DFT results

Within PBE, CsH₂PO₄ (space group P2₁/m) is found to have a shortest O–neighbor distance in the first coordination shell of 1.021 Å and a d_max from O to its first coordination shell of 1.537 Å.
Within PBE+D3, Mg₂TlAlCl₈ (space group Cmmm) (under 1.5 GPa pressure) is found to have a conduction-band effective mass of 0.57 m0.
TaVO₅ (space group P2₁/m) was studied in PBEsol, where its formation energy equals -2.59 eV atom⁻¹.
CaCoO₂ (space group P4/mmm) (+2% [100] uniaxial strain) was studied in HSE06, where its calculated band gap equals 0.00 eV.
Within PBEsol, ThFe₂ (space group Fd3̄m) is found to have a cell volume per atom of 15.8 Å³/atom. Experiment gives ThFe2 (I4/mmm) a volume of 26.69 Å³/atom (diffraction).
TiSO₅ (space group Pnma) (+2% [010] uniaxial strain) was studied in PBEsol, where its d_max from O to its first coordination shell equals 1.792 Å and its average lateral strain equals -0.502 %.
HfZrSe4 (space group P21/c) was studied in PBEsol, where its cell volume per atom equals 24.4 Å³/atom.
LaTiAl₂O₆ (space group Imm2) was studied in r2SCAN, where its calculated band gap equals 0.72 eV.
Within r2SCAN, ZrTiGe₂Si₂ (space group C2) is found to have a density of states within about 0.2 eV of the Fermi energy of 0.325 states/eV per atom.
Within PBEsol, CoBr2 (space group P-3m1) is found to have a max. atomic spin moment ms of 2.388 μ_B. In the lab, it shows an ordered moment of 2.8 μB (hexagonal, for Co, neutron diffraction).
Within PBEsol, hexagonal LiO (space group P6₃/mmc) (+1% [112̄0] uniaxial strain) (remark: without LO-TO splitting) is found to have a maximum zone-center phonon frequency (no LO-TO splitting) of 829 cm⁻¹. Experimentally, unstrained LiO (P63/mmc) has a highest zone-centre phonon of 790 cm⁻¹ (powder, Raman).
Within rev-vdW-DF2, MgSnSe₂ (space group P4mm) is found to have a lowest zone-centre optic mode frequency (negative when imaginary) of 26.35 cm⁻¹.
Within r2SCAN, VSnS₄ (space group P3m1) (-0.75% (0001) biaxial strain) is found to have a max. atomic spin moment ms of 1.271 μ_B.
Within PBE, KSn₄P₃O₁₂ (space group R3c) (+2.4% (0001) biaxial strain) (remark: doubtful: the cells may differ in a second way, such as a distortion that only some of them made, so their differences needn't come from the stated change) is found to have a conduction-band effective mass of 1.42 m0.
A 2D slab of TaMoS₄ was studied in RPBE, where its density of states within about 0.2 eV of the Fermi energy equals 0.436 states/eV per atom.
B2 RhAl (space group Pm-3m) was studied in PBE, where its calculated density equals 7.968 g/cc, its average nearest-neighbor distance equals 2.600 Å, its lattice constant a equals 3.002 Å and its average Rh-site bond length (8 nearest neighbors) equals 2.600 Å. When it is measured, the density is 8.1 g/cm³ (X-ray) and a = 2.99 Å (CsCl type).